DFT results

Calculations on rhombohedral Ti2PTe2 (space group R-3m) (spin-orbit: if heavy) with Eliashberg theory (on r²SCAN's linear response, with PBEsol's spin-orbit correction) yield a superconducting temperature by isotropic Eliashberg theory in r2SCAN, with any correction for spin-orbit coupling of 0.0 K, a superconducting temperature by anisotropic Eliashberg theory in r2SCAN, with any correction for spin-orbit coupling of 0.0 K, an electron-phonon coupling λ in r2SCAN, with any correction for spin-orbit coupling of 0.32, a logarithmic mean energy of the phonons that couple in r2SCAN, with any correction for spin-orbit coupling of 20.5 meV, a Sommerfeld coefficient γ in r2SCAN, with any correction for spin-orbit coupling of 5.83 mJ/(mol K²) and a product of λ and the phonons' mean square energy in r2SCAN, with any correction for spin-orbit coupling of 200 meV².
Calculations on tetragonal CdP2 (space group I4_122) with r²SCAN+rVV10 yield a volume of 22.0 Å³/atom. When CdP2 (Pna21) is measured, the volume is 23.07 Å³/atom (diffraction).
Calculations on the (01-12) trigonal CrNiSb2 surface (space group P-3m1) with r²SCAN yield a surface energy of 0.85 J/m2.
Calculations on tetragonal InPb2Bi (space group P4/mmm) with r²SCAN+rVV10 yield a volume of 29.8 Å³/atom.
Calculations on Sr3Cu2O6 (space group Cmmm) with HSE06+D3 yield a volume of 13.9 Å³/atom.
With AMSET without the carriers' screening of phonons (r²SCAN's bands fitted to HSE06's, with spin-orbit coupling), we obtain for pyrite-type MgTe2 (space group Pa-3) (temperature: 600, bands: hse06, carriers: electrons, doping: 19) a Seebeck coefficient with 10¹⁹ electrons per cm³ at 600 K by AMSET of -394 μV/K.
Calculations on the (111) surface of Pd6ZnBi (space group P4/mmm) with r²SCAN yield a surface energy of 1.31 J/m2.
With r²SCAN, we obtain for YOsGe (space group Pnma) a bulk modulus of 147 GPa.
Calculations on the (100) surface of ZnB4Se3 (space group P-43m) with r²SCAN yield a surface energy of 0.06 J/m2.
Calculations on tetragonal Sc4SiSe3 (space group I4/mmm) with GGA-PBEsol yield a volume of 19.7 Å³/atom.
With r²SCAN, we obtain for the (21-31) surface plane of phenacite (Be2SiO4) a surface energy of 1.41 J/m2.
Calculations on monoclinic Ni2Sc8N8H (space group C2/m) with r²SCAN, with independent particles yield a film's extinction coefficient k at 193 nm of 1.51 and a film's refractive index n at 193 nm of 2.23.